Calculated properties

Task: estimate the HSE result for TlMgF$_3$ (Fd$\bar{3}$m).
Answer: calculated band gap 1.7 eV

Task: estimate the HSE result for Ta2CS2 (P63mc).
Answer: calculated band gap 0.0 eV

Q: What does HSE give for Gd$_7$TiTa$_8$O$_{32}$ (C2)?
A: The calculated band gap is 3.0 eV.

Task: estimate the r²SCAN+D4 result for Lu6Y4Te15 (C2/m).
Answer: calculated band gap 0.9 eV

Q: What does DD-RSH-CAM with spin-orbit coupling give for CsAgHfSe$_3$ (Cmcm)?
A: The calculated band gap is 1.4 eV.

Task: estimate the DD-RSH-CAM with spin-orbit coupling result for V$_2$W$_2$O$_{11}$ (C2/m).
Answer: calculated band gap 3.3 eV

Q: What does r²SCAN give for Cu$_2$Al (Cmcm)?
A: The calculated band gap is 0.0 eV.

Q: What does HSE give for BaGa$_4$O$_7$ (P312)?
A: The calculated band gap is 4.9 eV.

Task: estimate the GGA-PBEsol result for Ta$_4$GeC$_3$ (P6$_3$/mmc).
Answer: calculated band gap 0.0 eV

Q: What does HSE give for AuAlF$_8$ (P$\bar{1}$)?
A: The calculated band gap is 3.6 eV.

Q: What does r²SCAN give for LaSc(BO$_3$)$_2$ (P2$_1$)?
A: The calculated band gap is 4.8 eV.

Experimentally, CuTaO3 (R-3c) has a band gap of 2.23 eV (powder, diffuse reflectance).
Task: estimate the HSE result for CuTaO$_3$ (R$\bar{3}$).
Answer: calculated band gap 3.2 eV

Task: estimate the HSE result for LuPaO$_4$ (P4/mmm).
Answer: calculated band gap 4.0 eV

Task: estimate the HSE result for Ba$_2$SrB$_3$O$_3$N$_3$ (Cc).
Answer: calculated band gap 4.0 eV

Q: What does r²SCANh give for Ba14AcBi6In6TaO42 (R-3)?
A: The calculated band gap is 2.1 eV.

Task: estimate the HSE result for PdIn$_2$O$_4$ (P2$_1$/c).
Answer: calculated band gap 2.0 eV

Q: What does r²SCAN+U+rVV10 give for Mn2FeNbO6 (R3)?
A: The calculated band gap is 1.9 eV.

Q: What does G0W0 with spin-orbit coupling give for Ag$_4$(SO$_4$)Te (P2$_1$3)?
A: The calculated band gap is 1.9 eV.

Task: estimate the an optimally tuned hybrid with spin-orbit coupling result for Mg$_2$As$_2$O$_7$ (C2/c).
Answer: calculated band gap 7.1 eV

Task: estimate the r²SCAN result for KHg$_4$InGa$_4$Se$_6$S$_6$ (P1).
Answer: calculated band gap 1.4 eV

Task: estimate the HSE result for CdPdSn2O7 (Cmcm).
Answer: calculated band gap 2.6 eV

As measured, MgSiAs2 (I-42d) has a band gap of 1.83 eV.
Q: What does r²SCANh give for chalcopyrite MgSiAs2 (I-42d)?
A: The calculated band gap is 1.9 eV.

Q: What does HSE06+D3 give for NaLiCdSnS4 (Pc)?
A: The calculated band gap is 3.0 eV.

Task: estimate the r²SCAN result for SrNiO$_3$ (Pnma).
Answer: calculated band gap 1.7 eV